BZO (P6_3/mmc); HSE06 hybrid DFT; calculated minimum direct band gap 4.64 eV; calculated band gap with SOC 4.64 eV; vs observed: BaZrO3 (Pm-3m): band gap 5.1 eV (powder, UV-vis diffuse reflectance); BaZrO3 (cubic perovskite, Pm-3m): smallest direct gap 4.86 eV (UV-visible transmittance)
HgInAlO4 (mercury indium aluminum oxide) (Imma); r2SCAN meta-GGA; density 7.83 g/cm3; energy above the lowest-energy combination of other phases 78 meV/atom; cohesive energy (E_coh) 4.43 eV/atom
TiMn2Al5 (P4/mmm); r2SCAN meta-GGA; net magnetization 0.77 μ_B/atom
Ta3GaN (tantalum gallium nitride) (Cmcm), (130) slab; r2SCAN meta-GGA; r2SCAN E_ads(H2, molecular) -0.43 eV
Zr2Ni3P3 (zirconium nickel phosphide) (Pnma); r2SCAN meta-GGA; formation energy -1.14 eV/atom
Sr-Bi compound SrBi2 (C2/m); r2SCAN+rVV10; density 7.58 g/cm3; energy above the lowest-energy combination of other phases 114 meV/atom; cohesive energy (E_coh) 2.96 eV/atom; N(EF) 0.37 per eV per atom
Rb2Se2 (P-62m); r2SCAN meta-GGA; average surface energy of the equilibrium crystal shape 0.22 J/m2; area fraction of the dominant facet family in the Wulff shape 52 %; ECS flatness 1; Wulff shape elongation 1.06; Wulff crystal sphericity 0.933; 5 nm particle formation energy -1.039 eV/atom
potassium zinc orthophosphate (Pna2_1); r2SCAN+rVV10; calculated band-gap energy 4.75 eV
Hf2Zr2O (hafnium zirconium oxide) (C2/m); r2SCAN meta-GGA; density 9.84 g/cm3; energy above the lowest-energy combination of other phases 28 meV/atom; cohesive energy (E_coh) 6.58 eV/atom; N(EF) 0.43 per eV per atom
Sc3TlN (scandium thallium nitride) (Pm-3m); r2SCAN meta-GGA; formation energy -1.21 eV/atom
SnGe2Si (I-42d); HSE06 hybrid DFT; calculated band-gap energy 0.96 eV
Ag16Cd7Ge8NbTe8Se24 (Cm); r2SCAN+rVV10; V/N 27.3 Å³/atom
BiAlO3 (bismuth aluminum oxide) (R3m); r2SCAN meta-GGA; V/N 11.2 Å³/atom
NiZr(BO3)2 (R-3), neutral O vacancy, O-rich; r2SCAN+U; formation enthalpy 6.82 eV
RhIn31Te16S32 (Cm), (20-1) slab; r2SCAN meta-GGA (remark: may be polar); surface energy per unit area 0.44 J/m2
FeAl31O48 (R3); r2SCAN meta-GGA; V/N 8.6 Å³/atom
LaBi3Te6 (lanthanum bismuth telluride) (P2_1/m); r2SCAN+rVV10; calculated band-gap energy 0.90 eV
TaBe12 (I4/mmm), (101) surface; r2SCAN meta-GGA (remark: on the first side of (101), with the saddle 0.80 eV below the gas); r2SCAN activation energy for H2 dissociation from the gas phase 0 eV
KZnSb (potassium zinc antimonide) (P6_3/mmc); r2SCAN with spin-orbit coupling; r²SCAN spin-splitting energy ΔE at the VBM 0.000 meV; linear spin-splitting coefficient at the valence band maximum (r2SCAN) 0.00 eV Å; Rashba-like share of the spin pattern at the top of the valence band (r2SCAN meta-GGA) 0.00 %; r2SCAN spin splitting at the conduction band minimum 0.000 meV; r²SCAN linear spin-splitting constant α_CBM 0.00 eV Å
In2TeSe4 (I4/m); DD-RSH-CAM with spin-orbit coupling; calculated band-gap energy 2.19 eV
Lu4MnS7 (lutetium manganese sulfide) (C2/m); r2SCAN meta-GGA; density 6.41 g/cm3; energy above the lowest-energy combination of other phases 55 meV/atom; cohesive energy (E_coh) 5.51 eV/atom
rock-salt barium monotelluride (Fm-3m); the study of doping limits (r2SCAN+rVV10, against HSE06's band edges); n-type dopability limit below the conduction-band minimum (CBM) -1.39 eV; p-type pinning energy relative to the VBM -0.41 eV; lower of the two doping limits, each measured into the gap from its band edge -1.39 eV
Sr2FeN2 (strontium iron nitride) (P-1); r2SCAN meta-GGA; G 33 GPa; Young's modulus E 87 GPa
Ta3Te2 (tantalum telluride) (I4/mmm), pH: 7; a Pourbaix diagram (r2SCAN+rVV10, with tabulated energies of ions and oxides); ΔG_pbx (pH 7, 1.23 V) 7.07 eV/atom; dissolved plus gaseous atom fraction on an O- and H-free basis (pH = 7, E = 1.23 V) 40 %; volume of oxygen-bearing solid decomposition products relative to the original volume at 1.23 V and pH 7 1.1
CaYO4 (Cm), (010) slab; HSE06, as a correction to r2SCAN+rVV10; HSE06 depth of the valence band maximum below the vacuum level 6.06 eV; EA (HSE06, most stable surface) 4.01 eV
SrBi2O6 (strontium bismuth oxide) (P-31m), (0001) slab; r2SCAN meta-GGA; surface energy per unit area 0.73 J/m2
monazite lanthanum orthophosphate; HSE06 hybrid DFT; calculated minimum direct band gap 7.61 eV; vs observed: optical gap 8.0 eV (host exciton creation energy near 10 K)
Ta-Ru compound TaRu3 (P-6m2); revTPSS; net magnetization 0.00 μ_B/atom
1:2 ordered perovskite barium calcium niobate, (01-12) slab; r2SCAN meta-GGA (remark: may be polar); surface energy per unit area 1.34 J/m2
TlY3O6 (thallium yttrium oxide) (Ia-3); derived from a search for surface states (r2SCAN); bulk bandgap retention at the surface with a semilocal functional 91 %
Gd7CoSc8O16 (R-3m); r2SCAN meta-GGA; bulk modulus K 114 GPa
diopside (CaMgSi2O6) (C2/c); r2SCAN meta-GGA; formation energy -3.20 eV/atom; vs observed: formation enthalpy -3201.5 kJ/mol (diopside, 298.15 K)